DFT results

1. Hf2ZrPbO8 (P-42m): PET-OMat-S (machine-learned potential) lowest optical phonon frequency at Γ (imaginary shown as negative) -101.7 1/cm
2. Zn3Cd3S5Se (P1), on the lattice of Mg3Zn3S5Se: HSE06 computed Eg 2.73 eV
3. SnSi2O6 (C222), ordered, space group P2, 67% unlike pairs: SCAN (remark: doubtful: it includes the strain energy of another functional's geometry) relative energy vs. the C222 ordering with 67% heteroatomic pairs 17.32 meV atom⁻¹
4. MgCdCoAs2O8 (P1): PBEsol net magnetic moment μ 0.23 μB/atom
5. Co4Ga (I4/m), in the ferromagnetic phase: PBEsol+SOC net magnetic moment μ 1.04 μB/atom
6. LaCo2GeSb (P4/nmm): r2SCAN ρ 8.119 g/cc, ⟨dNN⟩ 2.620 angstrom, lattice constant a 4.310 angstrom, lattice parameter c 9.936 angstrom, average distance from the Co site to its first coordination shell 2.483 angstrom
7. SnMoSSe3 (Pm): rVV10 bulk modulus K 36 GPa
8. Ti2AuAl (I4/mmm), with the lattice vectors of Hf2AuAl: HSE06 net magnetic moment μ 0.54 μB/atom
9. epsilon-indium(II) selenide, +1.2% strain applied along the [11-20] axis: HSE12s computed lowest direct band-gap energy E_dir 1.172 eV [lab value: unstrained InSe (P-6m2): band gap 1.31 eV (4 K, near-band-edge photoluminescence peak)]
10. palladium monosilicide (PdSi) (C2/m), with the lattice vectors of NiSi: r2SCAN θD from the mean sound velocity 431.7 K
11. brookite titania: HSE06 computed lowest direct band-gap energy E_dir 3.795 eV [lab value: band gap 3.2 eV (brookite)]
12. Mo3WO12 (Cm), biaxially strained by +3% in the (001) plane: evGW@r2SCAN computed lowest direct band-gap energy E_dir 4.308 eV
13. Mn4FeGe (Cmmm): PBEsol (remark: doubtful) cell volume per atom 11.1 Å3/atom
14. SrPdTl (P-62m): PET-OMat-S (machine-learned potential) cell volume per atom 26.3 Å3/atom
15. Hf4N3 (C2/m): r2SCAN bulk modulus K 233 GPa
16. CaAgAuGeS4 (C2): PET-OMAD-S+D3(BJ) (machine-learned potential) cell volume per atom 20.4 Å3/atom
17. Ru4Cu (I4/m): MACE-MPA-0 (machine-learned potential) formation energy per atom 0.21 eV atom⁻¹
18. rocksalt potassium bromide (Fm-3m), +1.5% strain applied along the [111] axis: GW (G0W0@r2SCAN) computed Eg 7.34 eV [lab value: unstrained KBr (Fm-3m): band gap 7.4 eV]
19. yttrium monosulphide (YS) (F-43m): r2SCAN ρ 3.521 g/cc, ⟨dNN⟩ 2.646 angstrom, lattice constant a 6.111 angstrom, shortest distance between yttrium and a neighbouring atom 2.646 angstrom [lab value: YS (cubic, Fm-3m): density 4.95 g/cm³ (theoretical density)]
20. Ba3Sc4O9 (R-3): DD-r2SCANH computed lowest direct band-gap energy E_dir 6.154 eV
21. Ti7Mo6 (R-3m), +0.75% biaxial strain in the (0001) plane: r2SCAN lattice constant a 5.185 angstrom, lattice parameter c 28.20 angstrom, ρ 6.910 g/cc, ⟨dNN⟩ 2.664 angstrom, shortest Ti–neighbor distance in the first coordination shell 2.388 angstrom, longest Ti–neighbour distance in the first coordination sphere 3.233 angstrom
22. UCu2P2O10 (C2/m), biaxially strained by +2% in the (010) plane: HSE03 computed lowest direct band-gap energy E_dir 3.573 eV, highest spin magnetic moment among all atomic sites 0.785 Bohr magnetons
23. trisodium antimonate (Na3SbO4) (P-43n): r2SCAN computed lowest direct band-gap energy E_dir 2.987 eV
24. CdB2C8N8 (P-3m1): r2SCAN+D3(BJ) C33 31.21 GPa, C44 5.28 GPa, Voigt-Reuss-Hill Poisson ratio ν_VRH 0.344
25. CsKSnF6 (P312): HSE06 formation energy per atom -2.85 eV atom⁻¹
26. distorted-rutile niobium(IV) oxide (I4_1/a), strained +3.6% in shear between [001] and [110]: HSE06 ⟨dNN⟩ 1.946 angstrom, shortest Nb–neighbor distance in the first coordination shell 1.909 angstrom, longest Nb–neighbour distance in the first coordination sphere 2.186 angstrom
27. cadmium pyrosulfate (CdS2O7) (P-1): AM05 computed lowest direct band-gap energy E_dir 4.410 eV
28. fcc argon, under 8 GPa: LDA (remark: doubtful) orientationally averaged effective hole mass (harmonic average) 1.153 m0
29. MgScAl6 (P4/mmm): MS-B86bl density of electronic states g(E) within roughly 0.2 eV on either side of the Fermi level 0.399 states/eV per atom
30. Mg2SnSiAs4 (I-4), biaxially strained by -1% in the (100) plane: r2SCAN computed Eg 1.59 eV
31. La2TaNbN4O2 (Pm): r2SCAN (remark: doubtful) orientationally averaged effective hole mass (harmonic average) 1.489 m0
32. Ti8SiGeC4S2 (Imm2), at 4 GPa: r2SCAN lattice constant a 3.110 angstrom, b-axis lattice constant 23.93 angstrom, lattice parameter c 5.397 angstrom, ρ 4.926 g/cc, ⟨dNN⟩ 2.239 angstrom, shortest Ti–neighbor distance in the first coordination shell 2.117 angstrom